Calculated properties

trigonal Mg2ZnO3 [P-3m1], +1.6% strain along [0001], no Poisson relaxation
functional: r²SCAN
remark: without LO-TO splitting
highest zone-center phonon: 625 cm⁻¹

tetragonal Cs2SrZnBr6 [I4/m]
functional: PBE
volume: 36.5 Å³ per atom

monoclinic ordered In0.5Ga0.5P [Cm], pressure: 1.5 GPa
functional: PBEsol
electron effective mass: 0.09 electron masses
observed: In0.5Ga0.5P (alloy, F-43m): electron mass = 0.092 m_e (film, optically detected cyclotron resonance)

monoclinic Ga2InBP4 [Pm]
functional: PBEsol
formation energy: -0.17 eV per atom

monoclinic SnPbSi [Cm]
functional: PET-OMat-S (machine-learned potential)
remark: without LO-TO splitting
highest zone-center phonon: 409 cm⁻¹

CuPt-ordered In0.5Al0.5P, ε_[11-20] = +2.25%, uniaxial
functional: PBE
energy relative to the unstrained cell: 3.590 meV/atom
uniaxial stress, positive in tension: 2.164 GPa

tetragonal Ti2Zn [I4/mmm], using the Hf2Zn cell parameters
functional: PET-MAD-S 1.6 (machine-learned potential)
shear modulus (Hill average): 34.12 GPa
Young's modulus (Hill average): 85.04 GPa
elastic constant C11: 99.26 GPa
elastic constant C12: 29.05 GPa
elastic constant C13: 48.15 GPa
elastic constant C33: 60.49 GPa

tetragonal ScSi2TaO8 [I-4m2], ε_[001] = -1%, uniaxial
functional: optB86b-vdW
hole mass (harmonic mean over directions): 2.323 m_e

cubic NaBaZrTaO6 [F-43m]
functional: LDA
formation energy: -3.33 eV per atom

CuAu-ordered Al0.5Ga0.5As, (110) in-plane biaxial strain of +1.5%
functional: PBE
computed smallest direct gap: 0.655 eV

LiAlCl4, free-standing 2D crystal
functional: HSE06
ionization energy: 8.61 eV

tetragonal CsBa2V3O10 [P4/mmm]
functional: PBE+U
largest spin moment on one atom: 0.000 μB

cubic PbTiO3 [Pm-3m]
functional: PBE
lattice constant a: 3.967 Å
density: 8.064 g/cm³
mean distance to the nearest neighbour: 2.148 Å
observed: a = 3.97 Å (cubic); PbTiO3 (P4mm): density = 7.9 g/cm³ (single crystal)

AgAlSSe [R3m], +3% biaxial strain in the (0001) plane, other dimensions held
functional: r²SCAN+D3(BJ)
energy relative to the unstrained cell: 15.27 meV/atom
mean in-plane stress, positive in tension: 3.327 GPa

orthorhombic Cs2SiP2 [Ibam]
functional: HSE06@PBE
computed band gap: 2.08 eV

Al4P3As [R3m], -1% uniaxial strain along [1-100]
functional: SevenNet-l3i5 (machine-learned potential)
volume: 21.3 Å³ per atom